First-principles data

| Formula | Symmetry | Case | experimental value | Method | Result |
|---|---|---|---|---|---|
| Ti3VRu8Ni4 | I4/mmm | - | - | r2SCAN+rVV10 | E_form -0.28 eV per atom |
| orthorhombic V11Ru(001) surface | Immm, no. 71 | 12.5 Å film | - | PET-MAD-S 1.6 (machine-learned potential) | surface energy per unit area 2.92 J/m2 |
| tetragonal SrCu2O2 | I4_1/amd, no. 141 | boron dopant on a copper site, dopant: B, 5% | undoped SrCu2O2 (I41/amd): band gap 3.34 eV (polycrystal, spectroscopic ellipsometry) | HSE06 | theoretical widest DOS gap near the Fermi level EF 2.356 eV; theoretical HOMO-LUMO energy gap ΔEHL 2.356 eV |
| tetragonal TiTaIr2(110) surface | P4/mmm, no. 123 | 4.1 Å film | - | r2SCAN+SOC | density of states N(E) averaged over approximately EF ± 0.2 eV 1.016 states/eV per atom |
| A15 Nb3Ge | Pm-3n | Sc substituting for Nb, 8.33% Sc | - | r2SCAN | lattice parameter a 5.170 Å; avg. dopant–NN distance (14 neighbors) 3.028 Å; lattice volume change on a per-atom basis 1.306 % |
| orthorhombic MgZnTe2(010) surface | Pna2_1, no. 33 | 13.3 Å film | - | r2SCAN+D3(BJ)-ATM | electron affinity (EA) 2.98 eV |
| hexagonal Hf2Co3Al | P6_3/mmc, no. 194 | - | - | r2SCAN | E_form -0.38 eV per atom |
| Fe5Co6Si | Immm | (001) surface, 17.7 Å film | - | HSE12s | density of states N(E) averaged over approximately EF ± 0.2 eV 0.148 states/eV per atom; spin polarisation near the Fermi level 68.34 %; largest local spin magnetic moment μ_spin 3.543 μ_B |